Eu2CN2Cl2 (C2/m, monoclinic) by HSE06 (remark: doubtful: it includes the strain energy of another functional's geometry) -> formation energy -1.6 eV/atom
Pd6Au5Al(001) slab (Immm, orthorhombic), 18.7-Å-thick slab by BEEF-vdW -> density of states within about 0.2 eV of the Fermi level 0.313 states/eV per atom
Mg4VO5(001) slab (I4/m, tetragonal), 8.5-Å-thick slab by r2SCAN (remark: not the ground state) -> electron affinity 1.4 eV
Y2CS (R-3m, rhombohedral) by r²SCAN+D3(BJ) -> calculated gap between filled and empty levels 0.077 eV
layered LiRhO2, Cd-for-Li substitution (Cd_Li), 1/13 substitution by r²SCAN+rVV10 -> substitution energy 4.0 eV
CePd2In (P63/mmc), Ag substituting for In, 1 in 8 by PBEsol -> substitution energy 1.0 eV
Zr4IrGa (I422), neutral Zr-on-Ir antisite, 24-atom cell by WC -> density of states within about 0.4 eV of the Fermi level 1.107 states/eV per atom
La2Pd2In(100) slab (P4/mbm, tetragonal), 11.7-Å-thick slab by r2SCAN -> density of states within about 0.2 eV of the Fermi level 0.658 states/eV per atom
Zn4S3Se (P63mc), Bi substituting for Se, 1 in 6 by LDA (remark: doubtful: it includes the strain energy of another functional's geometry) -> substitution energy 3.0 eV
YSc2Ga3N6 (C2/m, monoclinic), neutral N-site vacancy (V_N) (site 1 of 2), pure-element reservoirs, 36-atom supercell by LDA (remark: doubtful: it includes the strain energy of another functional's geometry) -> formation energy 3.7 eV
Mg4Au3As (R-3m), (10-10) surface, 5.3 Å film by MS-B86bl -> density of states within about 0.2 eV of the Fermi level 0.266 states/eV per atom
AgCuHgSiSe4 (I-4, tetragonal), Au-for-Hg substitution (Au_Hg), 1/4 substitution by HSE06 -> calculated widest gap near the Fermi level 0.625 eV, calculated gap between filled and empty levels 0.000 eV
ScMnRh6 (Pmmm, orthorhombic), neutral O interstitial (O_i), simulation box of 32 atoms by PBEsol -> density of states within about 0.4 eV of the Fermi level 1.026 states/eV per atom, net spin moment of the cell 0.000 μB, largest spin moment on one atom 2.898 μB
InSb-IV (Cmcm), Ca substituting for In (site 2 of 2), 16.7% Ca by r2SCAN -> density of states within about 0.4 eV of the Fermi level 0.335 states/eV per atom
TaCo2Ni(0001) slab (R-3m, rhombohedral), 18.5-Å-thick slab by r2SCAN -> density of states within about 0.2 eV of the Fermi level 0.544 states/eV per atom, spin polarisation near the Fermi level -65.15 %, largest spin moment on one atom 1.179 μB
La3Pt4Zn4 (C2/m, monoclinic), Ni-for-Zn substitution (Ni_Zn), 1/12 substitution by SevenNet-l3i5 (machine-learned potential) -> substitution energy 0.6 eV
wurtzite AlAs (P63mc), (11-20) surface, 6.0 Å film by HSE06@PBE -> calculated smallest direct gap 2.124 eV; vs measured: bulk AlAs (zincblende, F-43m): smallest direct gap 3.02 eV (300 K, earlier measurement quoted from literature)
ScNiSn (F-43m, cubic), Au-for-Ni substitution (Au_Ni), 1/8 substitution by r2SCAN -> density of states within about 0.4 eV of the Fermi level 0.806 states/eV per atom
Sc3Ga (P6_3/mmc, hexagonal) by PBEsol -> volume 20 Å³/atom
Pt2GaSi (P21/m), (001) surface, 18.7 Å film by WC (remark: doubtful: it includes the strain energy of another functional's geometry) -> surface energy 1.6 J/m2
Ba2Ca2P2O (I4/mmm, tetragonal) by HSE06 -> calculated band gap 1.2 eV
GeSiCSn (Pm) by r2SCAN -> density of states within about 0.4 eV of the Fermi level 0.138 states/eV per atom
Mg6Pt5Ag (P2/m, monoclinic) by r2SCAN -> density of states within about 0.4 eV of the Fermi level 0.236 states/eV per atom
InGaSe2 (P4/mmm) by MACE-MPA-0 (machine-learned potential) -> elastic Debye temperature 224.0 K